| crystal | symmetry | case | functional | remark | calculated band gap [eV] | expt. |
|---|---|---|---|---|---|---|
| Bi2STeBr2 | P3m1 | on the lattice of Bi2STeCl2 | HSE06+D3 | - | 1.56 | - |
| ordered InAs₀.₈Sb₀.₂ | No. 119 | under uniaxial strain of +2.4% in the [001] direction | SCAN | - | 0.00 | - |
| AlHf₂Ti | No. 123 | same cell size and shape as HgHf₂Ti | DFT-HSE06 | - | 0.00 | - |
| La₆Sb₃Se₂S | No. 12 | - | DFT-r2SCAN | - | 0.00 | - |
| Nb6CuAg3 | Amm2 | - | DFT-HSE06 | - | 0.00 | - |
| Ti₃InN₂ | No. 194 | - | LDA (VWN) | - | 0.00 | - |
| Ge₄Si₃C | No. 6 | - | DFT-PBEsol | - | 0.00 | - |
| In3Al4P4As3 | R3m | at 4 GPa | DD-r2SCANH | - | 1.65 | - |
| Cs₂SnHgBr₆ | No. 148 | biaxial ε_∥ = +2.4%, (0001) plane | DFT-PBEsol | - | 0.19 | - |
| Sr2In2O5 | I-42m | - | GW (G0W0 from r2SCAN) | - | 3.02 | - |
| NaGeP | No. 160 | - | HSEsol | - | 1.08 | - |
| W₅RuN₆ | No. 187 | - | rev-vdW-DF2 | - | 0.00 | - |
| enargite-type copper(I) tetrathiophosphate | - | biaxial ε_∥ = +0.8%, (001) plane | DFT-PBEsol | - | 0.99 | - |
| ordered Ta₀.₅Nb₀.₅C | No. 59 | - | rSCAN | - | 0.00 | - |
| BaCu₂Al | No. 166 | under uniaxial strain of +2.25% in the [0001] direction | HSEsol | - | 0.00 | - |
| hcp elemental iron | No. 194 | biaxial ε_∥ = +1.5%, (112̄0) plane | DFT-HSE06 | - | 0.00 | unstrained Fe (phase not stated): band gap = 0 eV (a metal, no gap) |
| MgSn₃O₄ | No. 25 | - | CAM-B3LYP | - | 3.48 | - |
| Mg₃Cu₃S₄Te₂ | No. 156 | 1 GPa | DFT-HSE06 | - | 0.00 | - |
| YGaF6 | Fm-3m | - | r2SCAN+D3(BJ)-ATM | - | 7.63 | - |
| BaLaNb₂O₆ | No. 123 | - | DFT-r2SCAN | - | 0.00 | - |
| Lu₃Pd₆AgAu₂ | No. 12 | - | HSE12s | - | 0.00 | - |
| ordered Mg₀.₂₅Cd₀.₇₅O | No. 65 | - | DFT-PBEsol | - | 0.00 | - |
| Hf2TaAu | P4/mmm | - | DFT-r2SCAN | - | 0.00 | - |
| ordered In₀.₅Al₀.₅As₀.₂₅Sb₀.₇₅ | No. 160 | same cell size and shape as In₂Al₂PSb₃ | LAK | doubtful: so small a gap may close between the k-points | 0.09 | - |
| strontium aluminum niobate | No. 87 | under uniaxial strain of +1.2% in the [110] direction | AM05 | - | 3.03 | - |
| TiPdPtTe₃Se₃ | No. 146 | - | HSE12 | - | 0.61 | - |
| villiaumite (sodium fluoride) | - | - | DFT-r2SCAN | - | 7.28 | band gap = 11.5 eV |
| K5CuSbAs | R3m | - | DFT-HSE06 | - | 1.29 | - |
| Na₂AcLuSe₄ | No. 10 | - | MN15 | doubtful: the cell isn't fully relaxed | 4.12 | - |
| K₃Lu₃Se₄S₂ | No. 12 | - | CAM-B3LYP | - | 5.92 | - |
| Cu₂CdSnS₂Se₂ | No. 5 | - | DFT-r2SCAN | doubtful: the gap is so narrow that the bands may be crossed or inverted | 0.12 | - |
| MgGa2GeO6 | R3 | - | DFT-r2SCAN | - | 3.90 | - |